Calculated properties

According to r2SCAN+rVV10, orthorhombic Ba₂FeSbSe₅ in Pnma has a main component Vzz of the EFG tensor at Ba of -1.84 ×10²¹ V/m², a η of the EFG at Ba of 0.71, a Ba quadrupolar coupling magnitude of 10.5 MHz, a max. NQR freq. (Ba) of 5.66 MHz, a main component Vzz of the EFG tensor at Fe of -2.93 ×10²¹ V/m² and a η of the EFG at Fe of 0.77. At the HSE06 level, rhombohedral Rb₃Ag₃P₂ in R3̄m shows a calculated direct gap Eg^dir of 2.00 eV and a bandgap calculated with spin–orbit coupling (SOC) of 1.97 eV. According to r2SCAN+rVV10, monoclinic C₁₂H₁₂Cl₂CuN₈O₈ in C2/m has an E_above_hull of 543 meV atom⁻¹, a cohesive energy (E_coh) of 4.50 eV atom⁻¹ and a density of 2.05 g/cm³. At the r2SCAN+rVV10 level, monoclinic C₁₃H₁₃N₃O₄ in Pc shows an avg. Bader vol. (C) of 9.6 Å3, an avg. Bader vol. (H) of 5.2 Å3, an avg. Bader vol. (O) of 16.9 Å3 and an avg. Bader vol. (N) of 12.1 Å3. Experiment gives C8H4O4Sn (C2) a volume of 11.59 Å³/atom (293 K, diffraction). According to r2SCAN+rVV10, monoclinic C₈H₄O₄Sn in C2 has a mean atomic volume of 11 Å³ per atom. At the r2SCAN level, orthorhombic CaSn₂F₁₁ in Ibam shows a hole eff. mass (c direction) of 1.4 m_0, a mh* (∥ b) of 4.8 m_0 and an a-axis hole mass mh,a of 22 m_0. At the r2SCAN level, Mg14HfNb in Amm2 shows an avg. Bader vol. (Mg) of 15.0 Å3, an avg. Bader vol. (Hf) of 58.8 Å3 and an avg. Bader vol. (Nb) of 63.4 Å3. According to r2SCAN, orthorhombic CoRh₂Al₈ in Immm has a main component Vzz of the EFG tensor at Co of -1.98 ×10²¹ V/m², a η of the EFG at Co of 0.08, a Co quadrupolar coupling magnitude of 20.2 MHz, a max. NQR freq. (Co) of 4.32 MHz, a main component Vzz of the EFG tensor at Rh of -3.97 ×10²¹ V/m² and a η of the EFG at Rh of 0.57.